rhombohedral BiAlO₃, under biaxial strain of -2% in the (0001) plane
functional: GGA-PBEsol
strain-induced change in total energy: 11.68 meV/atom
direction-averaged in-plane stress σ_ip (positive for tension): -8.803 GPa

Mn₆InGaC₂ in Fm-3m, alternating spin-up and spin-down (111) planes
functional: GGA-PBEsol
mean atomic volume: 11.2 Å3/atom

CdSc2S4 in Fd-3m
functional: GGA-PBEsol
remark: doubtful
static dielectric constant κ: 16.6

La3ScO6 in R-3
functional: GGA-PBE
unit-cell parameter a: 10.03 Å
lattice constant c: 11.50 Å
ρ_calc: 5.542 g/cc
average distance from each atom to its closest neighbor: 2.236 Å

HfMo₂N₃ in P-3m1
functional: r²SCAN
ρ_calc: 10.78 g/cc
average distance from each atom to its closest neighbor: 2.186 Å
unit-cell parameter a: 3.082 Å
lattice constant c: 7.726 Å
average nearest-neighbor distance at the 6-coordinate Mo site: 2.206 Å

CaMg₂As₂ in P-3m1
functional: r²SCAN
Debye characteristic temperature from elastic data: 399.3 K

Mo₂Cu in P-3m1
functional: EAM (force field)
mean atomic volume: 16.0 Å3/atom

Mo₂ReS₃Se₃, ultrathin sheet
functional: GGA-PBE
remark: doubtful
work function Φ: 4.01 eV

CaHBr in P6₃/mmc
functional: WC
heat of formation: -1.52 eV per atom

Co₄HfZrSi₄ in C2/m
functional: PET-OMat-S (machine-learned potential)
frequency of the lowest Γ-point optical mode (negative values denote imaginary frequencies): 96.31 cm^-1

SbSeBr in Pnma
functional: HSE06@PBE
computed E_gap: 1.75 eV
experiment: band gap 1.84 eV (SbSI type)

CdRuPSb in R3m
functional: GGA-PBE
N(E) within ~0.2 eV of E_F: 0.528 states/eV per atom
average Fermi velocity: 6.302 10⁵ m/s

HfMoSe₃Te in P3m1
functional: optB88-vdW
mean atomic volume: 24.7 Å3/atom

LiHg₃O₂ in R-3m
functional: r2SCAN+rVV10
mean atomic volume: 19.4 Å3/atom

rutile GeO2 in P42/mnm, +1% uniaxial strain along [100]
functional: MACE-MPA-0 (machine-learned potential)
mean atomic volume: 9.8 Å3/atom
experiment: unstrained GeO2 (P42/mnm): volume 9.20 Å³/atom (diffraction)

ZrPtAs₂Cl₂ in P2/m, pressure: 1.5 GPa
functional: r2SCAN+D3(BJ)
mean atomic volume: 21.2 Å3/atom

RbAgO in I4/mmm, under biaxial strain of -0.5% in the (100) plane
functional: GLLB-SC
average electron effective mass: 0.64 m_0

tetragonal WSi₂
functional: PET-OMat-S (machine-learned potential)
G_H: 160.2 GPa
Young's modulus (Voigt–Reuss–Hill average): 385.4 GPa
relative energy vs. the P6222 polymorph: -66.77 meV/atom
experiment: shear modulus 204 GPa, Young's modulus 468 GPa

Pt₃SeS₅, ultrathin sheet, both in-plane lattice constants changed by +2.25%
functional: GGA-PBE
computed direct band gap: 1.651 eV

hexagonal close-packed Ni, under biaxial strain of +3% in the (0001) plane
functional: PET-OMat-S (machine-learned potential)
frequency of the lowest Γ-point optical mode (negative values denote imaginary frequencies): 139.3 cm^-1

HfZr₄C₂N₃ in Cm, under biaxial strain of -0.8% in the (001) plane
functional: PET-MAD-S 1.6 (machine-learned potential)
mean atomic volume: 12.3 Å3/atom

CuGaSSe in P3m1, under biaxial strain of -0.5% in the (11-20) plane
functional: PET-OMat-S (machine-learned potential)
strain-induced change in total energy: 0.302 meV/atom
direction-averaged in-plane stress σ_ip (positive for tension): -0.440 GPa

GeCO₄ in F-43m
functional: GGA-PBE
mean atomic volume: 15.5 Å3/atom

InAl₂BP₄ in P3m1
functional: TPSS
remark: doubtful: so small a gap may close between the k-points
computed E_gap: 0.02 eV

Nb3Ir in Pm-3n, +2.4% biaxial strain in the (001) plane
functional: r²SCAN
ρ_calc: 11.08 g/cc
average distance from each atom to its closest neighbor: 2.667 Å
shortest bond length from Ir to its first coordination sphere: 2.862 Å
largest Ir–ligand distance in the first coordination shell: 2.946 Å
(001) out-of-plane strain: -1.303 %
experiment: unstrained Nb3Ir (Pm-3n): density 11.52 g/cm³

In4Te2SeS in Pm
functional: PBE+D3(BJ)
frequency of the lowest Γ-point optical mode (negative values denote imaginary frequencies): 33.55 cm^-1

NbCrCN in P3m1
functional: GGA-PBE
N(E) within ~0.2 eV of E_F: 0.235 states/eV per atom
average Fermi velocity: 2.598 10⁵ m/s
G_H: 202.9 GPa
Young's modulus (Voigt–Reuss–Hill average): 501.3 GPa
elastic stiffness coefficient c11: 533.5 GPa
elastic stiffness coefficient c12: 198.7 GPa

rutile NiF2 in P42/mnm
functional: HSE
computed E_gap: 5.99 eV
experiment: band gap 9.0 eV

Hf2ZrCN2 in C2/m, C2/m order
functional: GGA-PBEsol
N(E) within ~0.4 eV of E_F: 0.246 states/eV per atom
energy relative to the ordered Imm2 structure: 0.365 meV/atom

Cd₃Se₂Te in P3m1, +1.5% uniaxial deformation along [0001]
functional: PET-MAD-S 1.6 (machine-learned potential)
mean atomic volume: 31.1 Å3/atom

2H-PbI₂, (0001)-plane biaxial strain: -3.6%, cell clamped out of plane
functional: PBEsol+D3(BJ)
hole conductivity effective mass (directional harmonic mean): 0.300 m_0
strain-induced change in total energy: 14.74 meV/atom
direction-averaged in-plane stress σ_ip (positive for tension): -1.862 GPa

SnSi₅C₆ in P3m1
functional: PBE0@PBE
computed direct band gap: 4.087 eV